Simulation summary

1. MoGeSi in I4mm: HISS elastic Debye temperature 678.2 K
2. AsScY in P4/nmm: DFT (r2SCAN) (remark: doubtful: two programs disagree under PBEsol) resistivity times mean free path, ρλ (along c) 89.15 10⁻¹⁶ Ω m²
3. ordered Ge0.3Si0.7 in R3m: DFT (LDA) volume 20.7 Å³/atom
4. MgZn3Se4 in Pm: DSH computed band gap 3.29 eV
5. LaBiO2Te in I4mm: RPA@r2SCAN energy of formation -2.08 eV/atom
6. Br4HgLi2 in I-42m, at 1 GPa: DFT (r2SCAN) lowest optical phonon at the zone centre (negative if imaginary) 43.31 cm⁻¹, mean electronic relative permittivity 3.480, long-wavelength refractive index (mean over directions) 1.865, birefringence (extraordinary less ordinary index) -0.011
7. ordered Ba0.75Sr0.25CaSn in Pm: hybrid DFT (HSE06) computed band gap 0.63 eV
8. HgMg3TeSe3 in Amm2: r2SCAN+SOC computed band gap 1.11 eV
9. Al4C2MnV3Y2 in Fmmm: DFT (r2SCAN) (remark: not the ground state) net moment 0.33 μB/atom
10. Al4As4Ga2NP in Cm, +4.5% shear strain between [001] and [010]: PET-MAD-S 1.6 (machine-learned potential) lowest optical phonon at the zone centre (negative if imaginary) 82.71 cm⁻¹
11. Be2Zn3Se3Te2 in R3m: DFT-PBEsol (remark: without LO-TO splitting) top optical phonon 522 cm-1
12. Cl2HgO2SnSr in Cm: DFT (r2SCAN) (remark: without LO-TO splitting) top optical phonon 558 cm-1
13. CuS7SnY3 in P63, +2% biaxial strain in the (0001) plane: HSE12s computed band gap 2.85 eV
14. ordered PbZn2S2.5Se0.5 in R3m: SCAN0 computed band gap 2.05 eV
15. Pb4S7O in P1: DFT (r2SCAN) (remark: doubtful: the cell and its end members may not have kept one structure) energy of mixing from PbO2 and PbS2 in the Pbcn structure -6.093 meV/atom
16. CGe13 in I-4m2, +1% biaxial strain in the (001) plane: DFT (r2SCAN) density of states within about 0.4 eV of the Fermi level 0.079 states/eV per atom, energy relative to the unstrained cell 1.926 meV/atom, mean in-plane stress, positive in tension 1.445 GPa
17. Ga3BNAs3 in Cm: DFT-PBEsol lowest optical phonon at the zone centre (negative if imaginary) 56.41 cm⁻¹
18. InPt2SbTi2 in I-42d: DFT-PBEsol bulk modulus 148 GPa
19. BaGa2Ni in R-3m, on the lattice of BaIrGa2: vdW-DF3-opt2 density of states within about 0.2 eV of the Fermi level 0.814 states/eV per atom, mean Fermi velocity 4.078 10⁵ m/s
20. Ir3V in Pm-3m, at 6 GPa: hybrid DFT (HSE06) density of states within about 0.2 eV of the Fermi level 0.341 states/eV per atom, mean Fermi velocity 6.610 10⁵ m/s
21. Zn2SSe in P-4m2: r2SCAN0 computed smallest direct gap 3.646 eV
22. Ga4HgP4Te in R3m: OFR2 volume 22.3 Å³/atom
23. ordered In0.6Ga0.2Al0.2P in Cm, at 4 GPa: DFT (r2SCAN) lattice constant a 13.23 Å, lattice constant b 3.976 Å, lattice constant c 9.769 Å, density 4.426 g/cm³, mean distance to the nearest neighbour 2.384 Å, shortest distance from P to its first shell of neighbours 2.325 Å
24. quaternary Heusler CoMnNiSn: DFT-PBEsol energy of formation -0.10 eV/atom
25. La3S3Se2TeTl3 in Cm, +5.4% shear strain between [100] and [010]: hybrid DFT (HSE06) computed smallest direct gap 2.517 eV, energy relative to the unstrained cell 6.678 meV/atom, shear stress 1.233 GPa
26. CaRh2GaSi in I4mm: PET-OMat-S (machine-learned potential) elastic constant C44 49.71 GPa, Poisson's ratio (Hill average) 0.281, longitudinal speed of sound in a polycrystal 5.103 km/s, transverse speed of sound in a polycrystal 2.819 km/s, elastic Debye temperature 358.1 K
27. Ga2Al2BAs5 in R3m, +1% biaxial strain in the (10-10) plane: r2SCAN50 computed band gap 3.01 eV
28. CuNbNi6 in Cmmm, -3% biaxial strain in the (001) plane: DFT (r2SCAN) density of states within about 0.2 eV of the Fermi level 0.935 states/eV per atom, energy relative to the unstrained cell 22.98 meV/atom, mean in-plane stress, positive in tension -10.92 GPa
29. rhombohedral KNbO3 in R3m, -2% biaxial strain in the (0001) plane: SevenNet-0+D3(BJ) (machine-learned potential) energy relative to the unstrained cell 8.791 meV/atom, mean in-plane stress, positive in tension -5.415 GPa
30. RhV in Cmmm: DFT (r2SCAN) volume 13.4 Å³/atom; vs experiment: RhV (P4/mmm): volume = 13.58 Å³/atom (diffraction)
31. BC8 Si, -1.5% uniaxial strain along [001]: SG4 volume 17.5 Å³/atom; vs experiment: unstrained Si (Ia-3): volume = 18.26 Å³/atom (diffraction)
32. ordered Hf0.5Ti0.5SeTe in P3m1, -1% biaxial strain in the (0001) plane: optB88-vdW volume 26.9 Å³/atom